Computed values

Compound  Symmetry  Case  Functional  Remark  Result  expt.
HfZrN2O  Cm  +4.5% biaxial strain in the (010) plane, other dimensions held  DFT-PBEsol  -  m_e* 1.92 m_0  -
CuCo7Ta4  C2/m  (100) in-plane biaxial strain of +1%, no out-of-plane cell relaxation  MACE-MPA-0 (machine-learned potential)  -  strain energy E_s 4.071 meV per atom; mean biaxial stress (tension positive) 4.957 GPa  -
GeSi3O8  C2  +1% equibiaxial strain in (001)  DFT-PBE  -  theoretical E_gap 4.62 eV  -
Al2InPAs2  Imm2  +2.4% equibiaxial strain in (010)  DFT-PBE  -  lowest zone-center optical phonon frequency (negative if imaginary) 76.01 cm-1  -
Ta2Zr  I4/mmm  uniaxial [001] strain of -1.5%  EAM (force field)  -  strain energy E_s 1.619 meV per atom; σ (uniaxial, tension positive) -1.776 GPa  -
ZnMgO2  P4/mmm  +3% equibiaxial strain in (001)  HSE06@PBE  -  theoretical E_gap 2.92 eV  ZnMgO2 (alloy, P63mc): band gap 4.5 eV (film)
NiFe  R-3m  +0.5% biaxial strain in the (0001) plane  DFT-PBEsol  doubtful  strain energy E_s 0.563 meV per atom  -
RuCoNi2  R3m  -  r²SCAN+rVV10  doubtful: it includes the strain energy of another functional's geometry  formation enthalpy 0.21 eV atom⁻¹  -
rhombohedral potassium niobium oxide  R3m  uniaxial [11-20] strain of +2%  DFT-PBEsol  -  mean lateral strain ε_lat -0.466 %  -
Al8Cu3Ru  C222  -1% equibiaxial strain in (010)  DFT (LDA)  -  distance from Ru to its farthest first-shell neighbor 2.545 Å; out-of-plane strain normal to (010) 0.912 %  -
PtZn3Se3Te  P4/mmm  -  DFT-PBEsol  doubtful  electronic density of states near the Fermi level (within about 0.2 eV) 0.266 states/eV per atom  -
L12 Ir3Ta  -  +0.75% equibiaxial strain in (001)  DFT-r2SCAN  -  volumetric mass density 20.94 g cm⁻³; mean nearest-neighbour distance 2.763 Å; min. Ir–1NN distance 2.763 Å; distance from Ir to its farthest first-shell neighbor 2.782 Å; out-of-plane strain normal to (001) -0.619 %  unstrained Ir3Ta (Pm-3m): density 20.6 g/cm³ (approximate)